Simulation summary

Crystal & Space group & Case & Functional & Result & measured \\
\hline
tetragonal spinel lithium zinc niobate & - & biaxially strained by +0.5% in the (100) plane & DFT (PBEsol) & unit-cell edge length c 8.389 Å; theoretical density 4.931 g cm⁻³; average nearest-neighbour interatomic distance 1.933 Å; shortest center-to-vertex distance in the Zn coordination polyhedron 1.957 Å; longest Zn bond length in the first coordination shell 1.975 Å; εzz (z normal to the (100) plane) -0.401 % & unstrained LiZnNbO4 (P4322): a = 6.08, c = 8.399 Å (diffraction) \\
trigonal Se & P3221 & -2.4% biaxial strain in the (10-10) plane & PBE+D3(BJ) & unit-cell edge length c 5.008 Å; theoretical density 5.450 g cm⁻³; average nearest-neighbour interatomic distance 2.431 Å; shortest center-to-vertex distance in the Se coordination polyhedron 2.427 Å; longest Se bond length in the first coordination shell 2.439 Å; εzz (z normal to the (10-10) plane) 3.613 % & unstrained Se (gray, P3121): a = 4.36, c = 4.95 Å (298 K); unstrained Se (metallic, P3121): density 4.79 g/cm³ (298 K) \\